Crystal	Space group	System	Functional	Remark	Result	experiment
orthorhombic AgMg2InSe4	Pmn2_1	-	TASK	-	calculated excess of the least direct gap over the band gap in TASK 0.00 eV	-
tetragonal BiCu3Se4	I-42m	-	r²SCAN+rVV10	-	volume 23.0 Å³ per atom	-
monoclinic BaAu2Bi2	P2_1/m	-	r2SCAN meta-GGA	-	density 10.90 g/cm³; energy above competing phases -9 meV/atom; cohesive energy 3.26 eV/atom; states at Fermi level 0.35 per eV per atom	-
Ho3ScO6	R-3	(21-31) surface	r2SCAN meta-GGA	-	surface energy 1.44 J/m²	-
monoclinic Ba2Cu2S3	C2/m	-	HSE06 hybrid DFT	-	formation energy -1.40 eV per atom	-
Ba7Al13	P-3m1	-	r2SCAN meta-GGA	-	density 3.99 g/cm³; energy above competing phases 30 meV/atom; cohesive energy 3.32 eV/atom; states at Fermi level 0.37 per eV per atom	density = 3.87 g/cm³ (single crystal, measured density)
Pt7Au2	P-31m	(0001) surface	r²SCAN+rVV10	-	surface energy 1.80 J/m²	-
triclinic AgFeV2O7	P-1	temperature: 300, mass of: Ag, mass: 23.0	Boltzmann equation in r²SCAN+U, with Ag's mass set to 23	without scattering by spins	lattice thermal conductivity along b at 300 K by the Boltzmann equation in r2SCAN+U, with one element's mass changed 2.14 W/(m K); lattice thermal conductivity along c at 300 K by the Boltzmann equation in r2SCAN+U, with one element's mass changed 2.05 W/(m K)	-
orthorhombic Sr2ZnSbP(010)	Cmc2_1	-	r2SCAN meta-GGA	-	surface energy 0.65 J/m²	-
rhombohedral Ca2Pd3Al(10-11)	R-3m	-	r2SCAN meta-GGA	-	work function 2.76 eV	-
monoclinic Cs2SnSe3	C2/m	-	r²SCAN+rVV10	-	volume 39.4 Å³ per atom	volume = 41.20 Å³/atom (diffraction)
rhombohedral LuZnGaO4	R3m	-	HSE06, on the structure from r²SCANh, of the electrons alone, at long wavelengths	-	refractive index in HSE06 1.912; birefringence in HSE06 0.016	-